* monoclinic ZrSiO₄ [C2/m]: MACE-MPA-0 (machine-learned potential) lowest optical-branch frequency at the BZ center (negative for an imaginary mode) -219.7 cm-1
* SrGaGeH [P3m1]: GGA-PBEsol (remark: doubtful) average nearest-neighbor distance ⟨dNN⟩ 2.110 angstrom, mean radius of the first coordination shell around the gallium site 1.744 angstrom
* trigonal Ga₃As₂Sb [P3m1]: GGA-PBEsol compression modulus 62 GPa
* tetragonal TiTaCN [P4/mmm]: GGA-PBEsol elastic stiffness c13 125.4 GPa, elastic stiffness c33 718.2 GPa, elastic stiffness c44 174.1 GPa, polycrystalline Poisson's ratio ν (Hill average) 0.226, isotropic aggregate VP 7.660 km s⁻¹, polycrystalline transverse sound velocity 4.556 km s⁻¹
* GaAl6As6Bi [R3m]: MACE-MPA-0 (machine-learned potential) Voigt–Reuss–Hill shear modulus 29.47 GPa, aggregate Young's modulus Y (VRH) 77.66 GPa, elastic stiffness c11 118.2 GPa, elastic stiffness c12 51.72 GPa, elastic stiffness c13 43.53 GPa, elastic stiffness c33 125.1 GPa
* monoclinic ZrTi₃Si₂Ge₂ [Pm], biaxial ε∥ = -1.6%, (010) plane: GGA-PBE electronic DOS in a window of about ±0.2 eV centered on the Fermi energy 0.433 states/eV per atom, energy difference ΔE with respect to the unstrained lattice 6.907 meV/atom, average in-plane stress (tensile positive) -4.253 GPa
* trigonal CdZnS₂ [P3m1], under uniaxial strain of -0.75% in the [1-100] direction: GGA-PBE mh* (harmonic average over directions) 0.416 m_0, energy difference ΔE with respect to the unstrained lattice 0.296 meV/atom, uniaxial normal stress (compression negative) -0.454 GPa
* orthorhombic HfTiW₂Mo₂ [Imm2], biaxial ε∥ = -2%, (001) plane: WC electronic DOS in a window of about ±0.2 eV centered on the Fermi energy 0.493 states/eV per atom, energy difference ΔE with respect to the unstrained lattice 13.19 meV/atom, average in-plane stress (tensile positive) -6.185 GPa
* Ge4N4OS [Cm], +1% uniaxial strain along [010]: SevenNet-0 (machine-learned potential) energy difference ΔE with respect to the unstrained lattice 0.573 meV/atom, uniaxial normal stress (compression negative) 1.229 GPa
* trigonal Mg₂NF [P-3m1]: r²SCAN electron band mass 0.25 m_0
* monoclinic TiVMoSi₆ [P2]: PET-MAD-S 1.6 (machine-learned potential) atomic volume 13 Å³/atom
* orthorhombic Ni₃Ir [Pmm2]: GGA-PBEsol electronic DOS in a window of about ±0.2 eV centered on the Fermi energy 1.715 states/eV per atom, mean magnitude of the group velocity on the Fermi surface 1.831 10⁵ m/s, spin polarization near EF -40.15 %, maximum site-projected spin moment 0.728 Bohr magnetons
* trigonal GeV₇C₇Sn [P3m1]: MACE-MPA-0 (machine-learned potential) formation energy 0.1 eV/atom
* trigonal GeSiC₂ [P3m1]: r²SCAN lowest optical-branch frequency at the BZ center (negative for an imaginary mode) 214.0 cm-1
* triclinic CuWO₄ [P-1], under uniaxial strain of -1% in the [010] direction: MACE-MPA-0 (machine-learned potential) atomic volume 12 Å³/atom; vs experiment: unstrained CuWO4 (P-1): volume 11.02 Å³/atom (diffraction)
* A-type La₂O₃, biaxial ε∥ = -1.6%, (0001) plane: GGA-PBE (remark: without LO-TO splitting) top zone-centre optical mode 439 cm-1; vs experiment: unstrained La2O3 (P-3m1): highest zone-centre phonon 408 cm⁻¹ (single crystal, Raman spectroscopy)
* hexagonal perovskite RbNiCl₃, biaxial ε∥ = -0.75%, (0001) plane: SevenNet-l3i5 (machine-learned potential) (remark: without LO-TO splitting) top zone-centre optical mode 281 cm-1
* trigonal GeBi₂Sb₂Se₇ [P-3m1]: rev-vdW-DF2 formation energy -0.3 eV/atom
* tetragonal NbRe₂ [I4/mmm]: optB88-vdW (remark: doubtful) mean magnitude of the group velocity on the Fermi surface 5.825 10⁵ m/s
* orthorhombic PtFeRu₂O₆ [Cmmm]: r²SCAN net magnetization 0.0 μ_B/atom
* orthorhombic NaLiAl₂Se₄ [C222₁]: GGA-PBEsol a 9.136 angstrom, cell length b 9.609 angstrom, lattice constant c 9.165 angstrom, ρ 3.300 g/cc, average nearest-neighbor distance ⟨dNN⟩ 2.452 angstrom
* monoclinic In₃BSb₄ [Pm]: GGA-PBE ρ 5.600 g/cc, average nearest-neighbor distance ⟨dNN⟩ 2.589 angstrom, a 7.328 angstrom, cell length b 4.387 angstrom, lattice constant c 7.770 angstrom, angle β between the conventional lattice vectors a and c 90.04 °
* cubic TiO₂ [Fd-3m], biaxial ε∥ = -0.75%, (110) plane: PET-OMAD-S (machine-learned potential) atomic volume 24 Å³/atom; vs experiment: unstrained TiO2 (P42/mnm): volume 10.41 Å³/atom (diffraction)
* monoclinic Ga₃SeS₂ [C2/m], biaxial ε∥ = +0.8%, (010) plane: HSE06@PBE computed band gap 2.0 eV
* FeI₂, two-dimensional (2D) nanosheet, +0.5% in-plane biaxial strain: GGA-PBE (remark: not the ground state) computed band gap 0.0 eV
* rutile SnO₂ [P4₂/mnm], under uniaxial strain of +0.75% in the [001] direction: revPBE atomic volume 13 Å³/atom; vs experiment: unstrained SnO2 (P42/mnm): volume 11.91 Å³/atom (diffraction)
* SrHfO3 [R3m], at 10 GPa: GGA-PBEsol (remark: without LO-TO splitting) top zone-centre optical mode 672 cm-1
* orthorhombic Pd₃Ag₃Sn₂ [Pmm2]: PET-MAD-S 1.6 (machine-learned potential) compression modulus 107 GPa
* cubic Rb₄HfSe₄ [P-43m]: GGA-PBE (remark: doubtful) mh* (harmonic average over directions) 5.068 m_0
* rhombohedral Mg₆ZnO₇ [R-3m], under uniaxial strain of +1.6% in the [0001] direction: GGA-PBE computed band gap 3.2 eV
* orthorhombic Ba₂YMn₃O₇ [Pmmm]: r²SCAN maximum site-projected spin moment 4.180 Bohr magnetons
* TlGaPAs [Pmm2], +0.75% biaxial strain in the (001) plane: MACE-MPA-0 (machine-learned potential) (remark: without LO-TO splitting) top zone-centre optical mode 279 cm-1